Compound  Symmetry  System  Functional  Remark  Result  experiment
Pd2Sc3Mg  P4/mmm, no. 123  -  MS1  -  volume 20 Å³ per atom  -
B2 GaCo  Pm-3m, no. 221  +2% [001] uniaxial strain  LDA  doubtful: the average over energy may be far from the value at the Fermi level itself, and can even change the other way  density of states within about 0.2 eV of the Fermi level 0.580 states/eV per atom; mean Fermi velocity 2.996 10⁵ m/s  -
GdKTe2  R-3m, no. 166  +0.8% [0001] uniaxial strain  PBEsol  -  largest spin moment on one atom 6.955 μB; energy relative to the unstrained cell 0.242 meV/atom; uniaxial stress, positive in tension 0.279 GPa  -
Ga3LuSiGe3O14  C2/m, no. 12  -  PBEsol  -  formation energy -2.0 eV per atom  -
ZrSiC2  P3m1, no. 156  (0001) plane strained biaxially by +2.4%  r²SCAN  -  theoretical smallest direct gap 1.255 eV  -
ZnBeS2  P-4m2, no. 115  -  PBEsol  -  lowest optical phonon at the zone centre (negative if imaginary) 144.6 cm⁻¹; mean lattice thermal conductivity at 300 K 29.89 W/(m K); lattice thermal conductivity across the c axis at 300 K 33.55 W/(m K); lattice thermal conductivity along the c axis at 300 K 22.57 W/(m K); mean lattice thermal conductivity at 300 K with a single isotope of each element 33.29 W/(m K); mean electronic relative permittivity 5.737  -
rhombohedral germanium monotelluride  -  -  PBEsol  -  shear modulus (Hill average) 34.16 GPa; Young's modulus (Hill average) 81.83 GPa; elastic constant C11 108.9 GPa; elastic constant C12 18.16 GPa; elastic constant C13 26.61 GPa; elastic constant C33 58.43 GPa  shear modulus = 23.4 GPa (ultrasonic pulse-echo time of flight), Young's modulus = 50.9 GPa (resonant ultrasound spectroscopy at room temperature)
Ag2BC2  I4/mmm, no. 139  lattice parameters set to Mg2BC2 values  HSE12  without LO-TO splitting  highest zone-center phonon frequency 1621 cm⁻¹  -
niobium disilicide  Cmcm, no. 63  (001) plane strained biaxially by +2.4%  HSE06  -  lowest optical phonon at the zone centre (negative if imaginary) 90.15 cm⁻¹  -
CuRhIr2  I-4m2, no. 119  lattice parameters set to Ir2RhPt values  HSE06  -  density of states within about 0.2 eV of the Fermi level 0.753 states/eV per atom; mean Fermi velocity 4.808 10⁵ m/s  -
AlSiCN  P3m1, no. 156  (0001) plane strained biaxially by -2.4%  LDA  -  volume 10 Å³ per atom  -
CuAg2KO2  I4/mmm, no. 139  lattice parameters set to KNa2CuO2 values  SOGGA  -  theoretical band gap 0.0 eV  -